compound & space group & system & observed & theory & remark & result \\
\hline
Nb3CN2 & C2/m & -2.25% equibiaxial strain in (001) & - & PBE & - & mean density of states in a window of roughly ±0.4 eV centred on E_F 0.418 states/eV per atom; energy relative to the unstrained structure 18.96 meV per atom; direction-averaged in-plane stress σ_ip (positive for tension) -11.79 GPa \\
SnCdSeTe & R3m & in the unit cell of SnGeSeTe & - & LDA & - & mean density of states in a window of roughly ±0.2 eV centred on E_F 0.234 states/eV per atom; ⟨v_F⟩ 6.181 10⁵ m/s \\
Mg3Zn4S3Se4 & Imm2 & -3% equibiaxial strain in (001) & - & SevenNet-l3i5 (machine-learned potential) & - & cell volume per atom 23 Å3/atom \\
Nb4CN2 & I4/mmm & +0.75% equibiaxial strain in (001) & - & r2SCAN & - & cell volume per atom 12 Å3/atom \\
Ba2LaNbO6 & C2/m & -0.8% biaxial strain in the (010) plane & - & PBEsol & - & electron effective mass 0.78 m0 \\
Mo2VN3 & Cmc21 & - & - & MACE-MPA-0 (machine-learned potential) & - & cell volume per atom 10 Å3/atom \\
rhombohedral BTO & R3m & - & BaTiO3 (P4mm): formation enthalpy = -394.8 kcal/mol, or -3.424 eV/atom & WC & - & enthalpy of formation -3.2 eV per atom \\
wurtzite CdS & P63mc & - & CdS (F-43m): highest zone-centre phonon = 246 cm⁻¹ (film, 4.1 nm, 100 K, in situ resonant Raman) & r2SCAN & without LO-TO splitting & top zone-centre optical mode 297 cm^-1 \\
8H-SiC & P63mc & +1.5% biaxial strain in the (10-10) plane & - & EDIP (force field) & - & energy relative to the unstrained structure 6.982 meV per atom; direction-averaged in-plane stress σ_ip (positive for tension) 7.057 GPa \\
ordered HgS0.5Se0.5 & P3m1 & - & - & PET-MAD-S 1.6 (machine-learned potential) & - & G_VRH 13.34 GPa; VRH Young's modulus 36.72 GPa; c11 67.89 GPa; c12 43.69 GPa; c13 35.69 GPa; c33 79.90 GPa \\
ordered PbS0.4Se0.6 & R-3m & under uniaxial strain of +1.5% in the [11-20] direction & - & PBE & - & lattice constant c 52.82 Å; mass density 7.656 g cm⁻³; average nearest-neighbor distance 3.053 Å; min. Pb–1NN distance 3.010 Å; distance from lead to the furthest atom in its first coordination sphere 3.107 Å; mean transverse normal strain -0.456 % \\
copper antimony ditelluride (CuSbTe2) & R3m & at p = 4 GPa & - & PBE & - & mean density of states in a window of roughly ±0.2 eV centred on E_F 0.550 states/eV per atom; ⟨v_F⟩ 6.795 10⁵ m/s \\
R8 germanium & R-3 & - & - & PBEsol & - & mean density of states in a window of roughly ±0.2 eV centred on E_F 0.149 states/eV per atom \\
Sc5Al3N8 & P-6m2 & P-6m2 order with 25% unlike pairs & - & PET-MAD-S 1.6 (machine-learned potential) & - & energy measured from that of the P-6m2 ordering with an unlike-pair fraction of 75% -37.15 meV per atom \\
MnNiP2S6 & C2 & - & - & rev-vdW-DF2 & doubtful: the gap is so narrow that the bands may be inverted & hole effective mass (harmonic mean over directions) 0.741 m0 \\
dinickel germanide (Ni2Ge) & P63/mmc & - & - & PW91 & - & mean density of states in a window of roughly ±0.2 eV centred on E_F 0.631 states/eV per atom \\
BePtO3 & Cmcm & at p = 4 GPa & - & PBE & - & cell length a 3.141 Å; unit cell dimension b 9.495 Å; lattice constant c 7.862 Å; mass density 7.143 g cm⁻³; average nearest-neighbor distance 1.742 Å \\
ordered Mg0.5Cd0.5Te & I-42d & - & - & PBE & - & mass density 4.606 g cm⁻³; average nearest-neighbor distance 2.829 Å; cell length a 6.556 Å; lattice constant c 13.15 Å; shortest Cd–X distance (X any atom) 2.868 Å \\
GaBNSb & Pmm2 & - & - & SCAN & - & mean density of states in a window of roughly ±0.2 eV centred on E_F 0.186 states/eV per atom \\
ordered Ga0.25In0.75N & P-43m & - & - & r2SCAN & - & cell volume per atom 15 Å3/atom \\
gallium(III) nitride (GaN) & - & 2D sheet & - & SevenNet-0 (machine-learned potential) & - & mean 2D Young's modulus 81.68 N/m \\
zinc blende Sn0.5Ge0.5 & - & - & - & r²SCAN+rVV10 & - & enthalpy of formation 0.0 eV per atom \\
MnFeNi6 & P4/mmm & -1.6% equibiaxial strain in (001) & - & LDA & - & mean density of states in a window of roughly ±0.4 eV centred on E_F 1.040 states/eV per atom; spin polarization around the Fermi energy -8.63 %; maximum local spin moment 2.770 Bohr magnetons; energy relative to the unstrained structure 5.566 meV per atom; direction-averaged in-plane stress σ_ip (positive for tension) -5.571 GPa \\
ordered W0.5Mo0.5Se2 & - & 2D sheet & - & PBE0@PBE & - & ionization potential (IP) 5.7 eV \\